{"formula": "MnIrF6", "sg": "R-3", "xc": "r2SCAN meta-GGA", "cell volume per atom [Å^3/atom]": 12.5}
{"formula": "CrAs2O7", "sg": "C2", "xc": "r2SCAN meta-GGA", "formation energy per atom [eV/atom]": -1.47}
{"formula": "BeAl2SiAs4", "sg": "I-42m", "xc": "r2SCAN+rVV10", "cell volume per atom [Å^3/atom]": 20.8}
{"formula": "NaLiBa2F6", "sg": "Fm-3m", "xc": "r2SCAN meta-GGA", "r2SCAN high-frequency relative permittivity": 2.44}
{"formula": "PbCO3", "sg": "R-3c", "xc": "r2SCAN meta-GGA", "cell volume per atom [Å^3/atom]": 14.9, "measured": "PbCO3 (Pnma): volume = 13.50 Å³/atom (diffraction)"}
{"formula": "K2HgTe4", "sg": "I-42d", "xc": "r2SCAN meta-GGA", "formation energy per atom [eV/atom]": -0.60}
{"formula": "Ac6CoIn2", "sg": "Immm", "xc": "r2SCAN meta-GGA", "formation energy per atom [eV/atom]": -0.24}
{"formula": "GdCoP", "sg": "I41md", "xc": "r2SCAN meta-GGA", "net magnetic moment μ [μB per atom]": 2.09}